AlGaCO in P3m1, no. 156 was studied in PBEsol, where its enthalpy of formation equals -0.76 eV/atom.

Within PBE, CdMgZn2Se2S2 in P-42m (2 + 2 superlattice) is found to have an orientationally averaged effective hole mass (harmonic average) of 0.374 m0.

orthorhombic SiS2 in Ibam, no. 72 was studied in MACE-MPA-0+D3(BJ) (machine-learned potential), where its V/N equals 24.2 Å^3/atom. In the lab, it shows a volume of 24.96 Å³/atom (diffraction).

ScHfN2 in P4/nmm, no. 129 (superlattice, 2/2 stacking) was studied in PET-OMat-S (machine-learned potential), where its V/N equals 11.6 Å^3/atom.

Within r2SCAN+rVV10, a nanosheet of SbBiSeTe2 is found to have an enthalpy of formation of -0.21 eV/atom.

Within PET-MAD-S 1.6 (machine-learned potential), PtPdSe4 in P2/m (remark: doubtful: it relaxed to a cell whose proportions differ from the given one's by over 8%) is found to have a V/N of 21.7 Å^3/atom.

Within SevenNet-0 (machine-learned potential), Cu4Ag2PtNi in P4/mmm, no. 123 (superlattice, 2/2 stacking) (remark: doubtful: it relaxed to a cell whose proportions differ from the given one's by over 8%) is found to have a V/N of 13.7 Å^3/atom.

Within vdW-DF-C09, a nanosheet of PtO2 (bilayer, parallel stacking, O over O) is found to have a VBM depth below vacuum of 7.03 eV.

Ni2RuPtSi2Ge2 in P1, no. 1 (superlattice, 2/2 stacking) was studied in revPBE, where its calculated bandgap equals 0.00 eV.

Within PBE+D3(BJ), SnVSe4 in P2/m, no. 10 is found to have a mean nearest-neighbour (NN) distance of selenium for a coordination number of 3 of 2.621 angstrom.

Within PBE+D3, a sheet of BiSbSe2Te (two layers, turned 180°, Se over Sb) is found to have a VBM depth below vacuum of 5.29 eV.

Within HSE06@PBE, a nanosheet of PbBr2 (bilayer, parallel stacking, Br over Br) is found to have a calculated lowest direct band-gap energy E_dir of 3.732 eV.

ordered Cd0.25Hg0.25Zn0.5Se0.5Te0.5 in Pc, no. 7 (superlattice, 2/2 stacking) was studied in Stillinger-Weber (force field), where its bulk modulus equals 54 GPa.

A nanosheet of Bi2SeTe2 (parallel bilayer, Te-on-Se stacking) was studied in vdW-DF-cx, where its calculated bandgap equals 0.55 eV.

Within optB88-vdW, Sn3HfSe4S4 in Pm, no. 6 (superlattice, 4/4 stacking) is found to have an enthalpy of formation of -0.67 eV/atom.

CrFe in Pm-3m (1 + 1 superlattice) was studied in SevenNet-0 (machine-learned potential), where its Voigt–Reuss–Hill shear modulus equals 62.68 GPa, its polycrystalline Young's modulus (Hill) equals 173.5 GPa and its ν (Hill average) equals 0.384.